Computed values

| Compound | Space group | Case | Method | Remark | Atomic volume [A^3/atom] | measured |
|---|---|---|---|---|---|---|
| Mn2Rh3Ge | P-3m1, trigonal | under 9 GPa | DFT (r2SCAN) | - | 13 | - |
| BaIrPbO6 | P312, trigonal | - | SevenNet-l3i5 (machine-learned potential) | - | 17 | - |
| Ru3Ge | P63/mmc, hexagonal | - | MACE-MPA-0 (machine-learned potential) | - | 14 | - |
| ordered Sn0.5Ge0.5Pb2 | P3m1, trigonal | - | DFT (r2SCAN) | - | 38 | - |
| bromine | I4/mmm, tetragonal | - | DFT (LDA) | - | 26 | Br (Cmce): volume 32.57 Å³/atom (123 K, diffraction) |
| C8H8N18O8 | P-1, triclinic | - | r²SCAN+D3(BJ) | - | 10 | volume 10.31 Å³/atom (85 K, diffraction) |
| Zr2TiCN2 | P3m1, trigonal | - | DFT (PBEsol) | - | 11 | - |
| C2HCl5 | P21/c, monoclinic | - | r²SCAN+D3(BJ) | - | 21 | - |
| C10H14O4Pt | P-1, triclinic | under 1.5 GPa | r²SCAN+rVV10 | - | 8 | C10H14O4Pt (P-1) at ambient pressure: volume 9.54 Å³/atom (200 K, diffraction) |
| bcc Fe | Im-3m | +2% biaxial strain in the (110) plane | DFT (LDA) | - | 11 | unstrained Fe (Im-3m): volume 11.78 Å³/atom (298 K, diffraction) |
| CaIn2GeO6 | R-3, rhombohedral | - | DFT (PBEsol) | - | 13 | - |
| germanium diselenide | I-42d, tetragonal | under 2 GPa | DFT (LDA) | doubtful: it relaxed to a cell whose proportions differ from the given one's by over 8% | 23 | - |
| Hg4SrAs2 | R-3m, rhombohedral | - | DFT (PBEsol) | - | 24 | - |
| Pt2Ag5Au5 | Pmmm | - | MACE-MPA-0 (machine-learned potential) | - | 17 | - |
| Au3Cu3Ga2 | Pmmm | - | hybrid DFT (HSE06) | doubtful: it relaxed to a cell whose proportions differ from the given one's by over 8% | 15 | - |
| In3Se4 | R-3m, rhombohedral | under 3 GPa | r²SCAN+D3(BJ) | - | 24 | - |